Relaxed structures from a DFT study of Ag on Ga's site in GaSb (F-43m)

They can include metastable forms and reference structures, such as a clean host or a free molecule. Learned potentials proposed many of the starting structures, and made any amorphous part.

A periodic cell (AgGa26Sb27, charge -1, net moment 1 μB), relaxed in DD-RSH-CAM:
54
Lattice="9.157 0 -9.157 0 9.157 -9.157 9.157 9.157 0" pbc="T T T"
Ga 12.194 12.211 -18.261
Ga 15.271 15.274 -18.278
Sb 10.669 10.673 -16.795
Sb 13.733 13.736 -16.787
Sb 16.79 16.757 -16.771
Ga 6.121 9.159 -15.272
Ga 12.193 9.218 -15.272
Ga 9.203 12.209 -15.274
Ga 18.29 15.268 -15.25
Ga 15.251 12.212 -15.248
Sb 10.691 7.638 -13.744
Sb 7.638 10.694 -13.742
Sb 13.74 10.662 -13.731
Sb 10.682 13.734 -13.739
Sb 16.788 13.733 -13.726
Sb 13.736 16.791 -13.734
Ga 6.106 6.109 -12.205
Ga 12.214 6.127 -12.192
Ga 3.043 9.159 -12.19
Ga 9.161 9.16 -12.216
Ga 15.292 9.223 -12.182
Ga 6.116 12.222 -12.195
Ga 12.222 12.211 -12.221
Ga 18.271 12.212 -12.189
Ga 9.199 15.272 -12.202
Sb 10.688 4.569 -10.682
Sb 7.633 7.636 -10.678
Sb 13.764 7.644 -10.679
Sb 4.569 10.697 -10.67
Sb 10.685 10.688 -10.681
Sb 16.813 10.677 -10.658
Sb 13.742 13.733 -10.682
Sb 7.639 13.756 -10.676
Sb 10.697 16.757 -10.682
Ga 9.158 6.094 -9.154
Ga 12.222 9.16 -9.156
Ga 15.279 12.211 -9.198
Ga 12.217 15.269 -9.177
Ag 0.008 9.14 -9.148
Ga 6.096 9.159 -9.149
Ga 9.163 12.224 -9.149
Sb 7.629 4.569 -7.624
Sb 4.565 7.639 -7.618
Sb 10.681 7.636 -7.631
Sb 7.632 10.687 -7.628
Sb 13.747 10.695 -7.635
Sb 10.69 13.751 -7.622
Ga 3.057 3.063 -6.098
Ga 6.12 6.127 -6.098
Ga 12.21 6.106 -6.104
Ga 9.159 9.161 -6.089
Sb 4.585 4.591 -4.57
Sb 10.679 10.696 -4.562
Sb 7.637 7.642 -4.549

A periodic cell (AgGa26Sb27, charge -2), relaxed in DD-RSH-CAM:
54
Lattice="9.157 0 -9.157 0 9.157 -9.157 9.157 9.157 0" pbc="T T T"
Ga 12.194 12.191 -18.267
Ga 15.276 15.275 -18.251
Sb 10.663 10.676 -16.808
Sb 13.728 13.725 -16.797
Sb 16.781 16.804 -16.777
Ga 12.186 9.212 -15.284
Ga 9.199 12.187 -15.279
Ga 12.209 15.24 -15.26
Ga 18.255 15.276 -15.27
Ga 15.258 18.263 -15.259
Ga 15.247 12.206 -15.246
Sb 10.678 7.636 -13.759
Sb 7.619 10.69 -13.752
Sb 13.736 10.653 -13.736
Sb 10.67 13.721 -13.747
Sb 16.795 13.727 -13.729
Sb 13.733 16.774 -13.735
Ga 12.205 6.124 -12.201
Ga 9.154 9.16 -12.225
Ga 15.286 9.207 -12.185
Ga 6.12 12.221 -12.193
Ga 12.223 12.205 -12.226
Ga 18.269 12.191 -12.194
Ga 15.263 15.245 -12.209
Ga 9.224 15.272 -12.195
Ga 12.213 18.264 -12.205
Sb 10.688 4.564 -10.689
Sb 7.631 7.631 -10.684
Sb 13.762 7.634 -10.675
Sb 4.564 10.692 -10.691
Sb 10.683 10.685 -10.684
Sb 16.8 10.682 -10.667
Sb 13.739 13.729 -10.679
Sb 7.639 13.773 -10.675
Sb 10.692 16.803 -10.688
Ga 9.157 6.086 -9.156
Ga 6.091 9.159 -9.158
Ga 12.225 9.159 -9.153
Ga 9.161 12.226 -9.153
Ga 15.271 12.194 -9.204
Ga 12.202 15.277 -9.213
Ag 9.154 18.304 -9.159
Sb 7.622 4.563 -7.627
Sb 4.557 7.635 -7.633
Sb 10.683 7.63 -7.63
Sb 7.631 10.686 -7.629
Sb 13.75 10.692 -7.621
Sb 10.68 13.775 -7.633
Ga 6.114 6.124 -6.106
Ga 9.161 9.159 -6.087
Ga 12.197 12.219 -6.114
Sb 4.579 4.587 -4.577
Sb 7.641 7.633 -4.55
Sb 10.693 10.689 -4.559

A periodic cell (AgGa26Sb27, net moment 2 μB), relaxed in DD-RSH-CAM:
54
Lattice="9.157 0 -9.157 0 9.157 -9.157 9.157 9.157 0" pbc="T T T"
Ga 12.193 12.186 -18.281
Sb 10.696 10.643 -16.771
Sb 13.728 13.726 -16.79
Sb 16.73 16.763 -16.741
Ga 9.156 6.128 -15.252
Ga 12.215 9.19 -15.256
Ga 9.195 12.186 -15.276
Ga 15.263 12.214 -15.263
Sb 10.695 7.64 -13.732
Sb 7.64 10.699 -13.728
Sb 13.731 10.692 -13.738
Sb 10.679 13.727 -13.74
Sb 16.79 13.728 -13.729
Sb 13.736 16.767 -13.735
Ga 6.117 6.103 -12.196
Ga 12.201 6.1 -12.201
Ga 9.159 9.157 -12.21
Ga 15.242 9.177 -12.228
Ga 12.207 12.214 -12.208
Ga 18.304 12.194 -12.194
Sb 10.686 4.556 -10.674
Sb 7.641 7.631 -10.673
Sb 13.732 7.633 -10.692
Sb 4.586 10.697 -10.674
Sb 10.679 10.688 -10.68
Sb 16.75 10.655 -10.723
Sb 13.742 13.726 -10.68
Sb 7.635 13.759 -10.678
Sb 10.728 16.763 -10.742
Ga 3.059 6.128 -9.152
Ga 9.16 6.087 -9.154
Ga 15.252 6.119 -9.151
Ga 6.105 9.156 -9.154
Ga 12.21 9.156 -9.159
Ga 9.156 12.224 -9.157
Ga 15.278 12.193 -9.16
Ag 9.149 18.295 -9.164
Sb 7.642 4.556 -7.625
Sb 4.584 7.639 -7.617
Sb 10.678 7.631 -7.635
Sb 7.634 10.688 -7.633
Sb 13.724 10.691 -7.631
Sb 10.678 13.758 -7.634
Ga 6.091 0.031 -6.082
Ga 3.049 3.077 -6.106
Ga 6.114 6.099 -6.111
Ga 12.202 6.098 -6.112
Ga 9.155 9.155 -6.102
Sb 4.581 4.587 -4.575
Sb 7.622 7.634 -4.58
Sb 10.682 10.693 -4.588
Ga 3.074 0.031 -3.067
Ga 9.165 6.118 -3.062
Ga 6.113 3.071 -3.043

A periodic cell (AgGa26Sb27), relaxed in DD-RSH-CAM:
54
Lattice="9.157 0 -9.157 0 9.157 -9.157 9.157 9.157 0" pbc="T T T"
Ga 12.186 12.203 -18.259
Sb 10.654 10.637 -16.811
Sb 13.717 13.73 -16.784
Sb 16.773 16.702 -16.764
Ga 12.194 9.222 -15.275
Ga 9.214 12.206 -15.282
Ga 15.25 12.222 -15.252
Ga 9.15 6.106 -15.237
Sb 10.689 13.73 -13.751
Sb 10.696 7.638 -13.742
Sb 7.654 10.693 -13.737
Sb 13.732 10.672 -13.738
Sb 16.778 13.732 -13.719
Sb 13.734 16.799 -13.736
Ga 6.108 6.129 -12.202
Ga 12.205 6.114 -12.2
Ga 9.166 9.158 -12.21
Ga 15.271 9.221 -12.2
Ga 12.22 12.222 -12.217
Ga 18.26 12.214 -12.191
Sb 10.687 4.552 -10.685
Sb 7.644 7.632 -10.67
Sb 13.746 7.639 -10.693
Sb 16.805 10.648 -10.672
Sb 4.575 10.691 -10.659
Sb 10.684 10.692 -10.683
Sb 7.627 13.74 -10.687
Sb 13.752 13.731 -10.688
Sb 10.702 16.701 -10.703
Ga 3.072 6.109 -9.16
Ga 9.159 6.083 -9.155
Ga 12.212 9.157 -9.163
Ga 9.158 12.227 -9.155
Ga 15.283 12.21 -9.206
Ag 9.147 18.262 -9.165
Ga 15.245 6.108 -9.149
Ga 6.105 9.157 -9.147
Sb 13.742 10.69 -7.651
Sb 7.63 4.552 -7.625
Sb 4.571 7.639 -7.617
Sb 10.673 7.633 -7.64
Sb 7.631 10.692 -7.628
Sb 10.69 13.739 -7.623
Ga 6.134 0.044 -6.128
Ga 3.056 3.06 -6.101
Ga 6.113 6.114 -6.108
Ga 12.206 6.125 -6.109
Ga 9.15 9.158 -6.1
Sb 4.58 4.581 -4.576
Sb 7.62 7.638 -4.567
Sb 10.663 10.692 -4.573
Ga 6.106 3.059 -3.05
Ga 9.166 6.106 -3.072
Ga 3.027 0.045 -3.024
